triclinic AgCLiO3 (P1, #1), P1 ordered phase, 67% dissimilar pairs by PBEsol => average volume per atom 11.9 Å3/atom
BaHCl (P63/mmc), on the lattice of SrHCl by PBE => frequency of the lowest Γ-point optical mode (negative values denote imaginary frequencies) 79.60 cm⁻¹
trigonal Al4S2SeTe (P3m1, #156) by LDA (remark: without LO-TO splitting) => highest phonon wavenumber at q = 0 (without LO–TO splitting) 468 cm⁻¹
monoclinic GeO4Sn3 (Cm, #8) by HSE06@PBE => calculated minimum direct band gap 2.283 eV
wurtzite copper(I) chloride (P63mc, #186) by HSEsol => calculated minimum direct band gap 2.320 eV [measured: CuCl (γ, F-43m): band gap = 3.39 eV]
cubic ZrN (zirconium nitride) (Fm-3m, #225), lattice fixed to that of TiN by LDA+SOC => density of states within about 0.2 eV of the Fermi energy 0.256 states/eV per atom, average band velocity magnitude at EF 12.30 10⁵ m/s
tetragonal InO2Pb (P4/mmm, #123) by PBEsol => average volume per atom 16.0 Å3/atom
B1 neodymium monosulfide, under uniaxial strain of -2.4% in the [001] direction by SCAN => average volume per atom 23.8 Å3/atom [measured: unstrained NdS (Fm-3m): volume = 23.16 Å³/atom (diffraction)]
tetragonal BScSe3 (I-4m2, #119), (001)-plane biaxial strain: +3% by PBE => strain perpendicular to the (001) plane -1.202 %
Li2HfWO6 (R3), +3% shear strain between [0001] and [1-100] by SevenNet-0 (machine-learned potential) => ΔE vs. the undeformed cell 2.628 meV per atom, τ_shear 2.503 GPa
rhombohedral BiSbSe2Te (R3m, #160) by LDA (VWN) (remark: doubtful: the gap is so narrow that the bands may be inverted) => me* 0.11 m_e
InAlPAs (P3m1) by PBEsol (remark: without LO-TO splitting) => highest phonon wavenumber at q = 0 (without LO–TO splitting) 381 cm⁻¹